Computed values

1. Zr₃HfC₂Ge₂ (space group Cmm2, #35): SevenNet-0 (machine-learned potential) (remark: doubtful: it relaxed to a cell whose proportions differ from the given one's by over 8%) lowest Γ-point phonon frequency excluding acoustic modes (imaginary reported as negative) -38.68 cm^-1
2. wurtzite GaP (space group P63mc): r²SCAN (remark: without LO-TO splitting) highest optical phonon frequency at Γ 375 cm^-1 [experimental value: GaP (F-43m): highest zone-centre phonon 366 cm⁻¹ (300 K, infrared reflectivity)]
3. PdGe (space group Pmma, #51): GGA-PBE formation energy from the elements -0.16 eV/atom
4. TiMoS5 (space group Pmn21): PET-MAD-S 1.6 (machine-learned potential) (remark: doubtful: it relaxed to a cell whose proportions differ from the given one's by over 8%; without LO-TO splitting) highest optical phonon frequency at Γ 566 cm^-1
5. SnZrTe4, sheet, +1% biaxial strain in its plane: PBE+rVV10L density of electronic states g(E) within roughly 0.2 eV on either side of the Fermi level 0.359 states/eV per atom
6. AlSc₂Ga₃PN₅ (space group P3, #143): GGA-PBE harmonic average of the effective mass of holes over crystal directions 0.600 m0
7. ordered AuGa₀.₅Al₁.₅ (space group Pmmm, #47): PET-OMAD-S (machine-learned potential) volume 18.7 Å³ per atom
8. Cu₃Zn₂Ca (space group Cmmm, #65), -1.5% uniaxial strain along [100]: r²SCAN maximum distance from Ca to its first-shell neighbors 3.290 angstrom, average transverse strain 0.420 %
9. Pt4GeSi3 (space group Pm), -1% biaxial strain in the (001) plane: PET-OMAD-S (machine-learned potential) volume 15.0 Å³ per atom
10. Cs₂S (space group P6₃/mmc, #194), on the lattice of Cs2Se: PBE+D3 compression modulus 11 GPa [experimental value: unstrained Cs2S (Pnma): bulk modulus 6.7 GPa]
11. In₃Ag₃Li₂ (space group Cm, #8), -1.5% biaxial strain in the (001) plane: GGA-PBE strain energy Es 2.935 meV per atom, mean in-plane stress (negative in compression) -1.658 GPa
12. ordered MgS₀.₅Se₀.₅ (space group P4̄m2, #115), -2% biaxial strain in the (001) plane: r2SCAN+rVV10 volume 23.8 Å³ per atom